Calculated properties

TaMnCoAl in F-43m, under uniaxial strain of +0.75% in the [110] direction by GGA-PBE -> mean atomic volume 13 Å3/atom
YSc4InN6 in Cm, +2% (100) biaxial strain by PET-OMAD-S (machine-learned potential) -> mean atomic volume 12 Å3/atom
Ta2V3CN4 in Cm by GGA-PBEsol -> mean atomic volume 9 Å3/atom
SnGeO4 in P-42_1m by GGA-PBE -> mean atomic volume 11 Å3/atom
alpha-BeSO4, under uniaxial strain of -2% in the [110] direction by MACE-MPA-0 (machine-learned potential) -> mean atomic volume 12 Å3/atom; vs measured: unstrained BeSO4 (I-4): volume = 11.59 Å³/atom (diffraction)
MoTiSe3Te in P2_1/m by rev-vdW-DF2 -> mean atomic volume 22 Å3/atom
Ru2AuGa in P4/mmm by LAK -> mean atomic volume 15 Å3/atom
In4AsPSb2 in Pm, -2% uniaxial strain along [100] by GGA-PBE -> mean atomic volume 32 Å3/atom
GeBiSbTe4 in R3m, under uniaxial strain of +2.4% in the [1-100] direction by rev-vdW-DF2 -> mean atomic volume 32 Å3/atom
Ga2Al2GeO8 in C2/m, under uniaxial strain of +0.5% in the [010] direction by PET-MAD-S 1.6 (machine-learned potential) -> mean atomic volume 10 Å3/atom
ZrTiSe4 in P-4m2 by PET-OMAD-S (machine-learned potential) -> mean atomic volume 22 Å3/atom; vs measured: ZrTiSe4 (P2/m): volume = 23.13 Å³/atom (diffraction)
Bi4Si3O12 in I-43d by PET-MAD-S 1.6 (machine-learned potential) -> mean atomic volume 14 Å3/atom; vs measured: volume = 14.28 Å³/atom (diffraction)